First-principles data

- manganese selenate (MnSeO₄) [I4̄]: r2SCAN+U atomic volume 19.2 A^3/atom [measured: MnSeO4 (Pnma): volume 13.39 Å³/atom (diffraction)]
- Na2CoO3 [C2/m]: r2SCAN+U largest local moment 1.00 μB, saturation magnetisation μ_0M_s 0.00 T, energy of the lowest non-ferromagnetic order relative to the ferromagnetic state -16 meV per magnetic atom
- InRh₅EuAs₂ [P4/mmm]: r2SCAN bulk modulus B0 139 GPa
- Be₃HgTe₄ [I4̄2m]: HSE06 atomic volume 25.1 A^3/atom
- lithium scandium tetrafluoride (LiScF₄) [Cccm]: r2SCAN crystallographic density Dx 2.32 g/cm^3, decomposition energy (negative if stable) 30 meV per atom, cohesive energy Ec 5.39 eV atom⁻¹
- NaCu2O2(SO4)2 [C2/m]: r2SCAN crystallographic density Dx 3.50 g/cm^3, decomposition energy (negative if stable) 150 meV per atom, cohesive energy Ec 3.98 eV atom⁻¹
- MnCoF₄ [P2/m]: r2SCAN+U (remark: the magnetic order is undecided) largest local moment 4.24 μB, saturation magnetisation μ_0M_s 0.32 T, energy of the lowest non-ferromagnetic order relative to the ferromagnetic state -11.4 meV per magnetic atom
- VTaO₄ [I4₁md]: r2SCAN+U current spin polarization P (maximized over direction) 0.0 %, largest altermagnetic band splitting 0.00 eV, avg. altermagnetic splitting ΔE_avg 0.000 eV, energy of the lowest non-altermagnetic order relative to the lowest altermagnetic order -33.2 meV per magnetic atom
- cesium auride (CsAu) [P4₂/nmc]: r2SCAN atomic volume 40.5 A^3/atom [measured: CsAu (Pm-3m): volume 38.71 Å³/atom (diffraction)]
- Mo₂CrKO₈ [P3̄m1]: r2SCAN E_f -2.25 eV atom⁻¹
- KVS2 [R-3m]: r2SCAN E_f -1.32 eV atom⁻¹
- ytterbium oxyselenide (Yb₂O₂Se) [P3̄m1]: PBEsol ΔE(f → empty bands) in the Hubbard-I limit 7.4 eV
- In2TiBr6 [P4/mnc], gap: HSE06, wavelength: 589, thickness: 500: r2SCAN+rVV10 with independent particles and HSE06's gap, where absorption reaches 1 per μm (remark: by direct transitions alone, 0.35 eV above the indirect gap) photon energy at which the absorption coefficient reaches 1 μm⁻¹ 2.04 eV
- Ru₂USi₂ [I4/mmm]: PBE net magnetic moment μ 0.00 μB per atom
- LiBe2BO3F2 [P1]: the learned potential PET-MAD, at its own relaxed structure and not DFT's average atomic volume calculated with a machine-learning force field (MLFF) 11.54 A^3/atom, ML-potential formation energy E_form -3.005 eV atom⁻¹, energy with respect to competing phases using a machine-learning interatomic potential 86 meV per atom
- U2Cu3Al [P63/mmc]: r2SCAN net magnetic moment μ 0.00 μB per atom
- Sn₄Pt₂RhCo [P2/m]: r2SCAN bulk modulus B0 143 GPa
- Gd₈O₅N₄H₂ [R3̄m]: r2SCAN crystallographic density Dx 8.39 g/cm^3, decomposition energy (negative if stable) 67 meV per atom, cohesive energy Ec 6.12 eV atom⁻¹
- AgLiS [F4̄3m]: HSE06 computed lowest direct bandgap 1.57 eV
- Sr2CaGeH2 [Cmcm]: r2SCANh atomic volume 23.8 A^3/atom
- Pb2MnF6 [Fmm2]: r2SCAN+U largest local moment 4.18 μB, saturation magnetisation μ_0M_s 0.00 T, energy of the lowest non-ferromagnetic order relative to the ferromagnetic state -22 meV per magnetic atom
- V₂Fe₃Tl₃O₁₁ [P1]: r2SCAN net magnetic moment μ 0.26 μB per atom
- OsTiSi [P6̄2m]: PBE E_f -0.71 eV atom⁻¹
- HgCeCs₂I₆ [Fm3̄m]: r2SCAN+U largest local moment 1.13 μB, saturation magnetisation μ_0M_s 0.05 T, spin polarization ratio at the Fermi energy (absolute value) 14 %, energy of the lowest non-ferromagnetic order relative to the ferromagnetic state 15 meV per magnetic atom